α-CoV2O6 (C2/m): theory against experiment

Net moment. Calculations give 0 μB/atom with r2SCAN+U, 0.333 μB/atom with r2SCAN, 0 μB/atom with r2SCAN+U+rVV10 and 0 μB/atom with r2SCAN+rVV10. In the lab it is 0.5 μB (saturation moment per atom, powder, in a saturating field, 2 K, SQUID-VSM).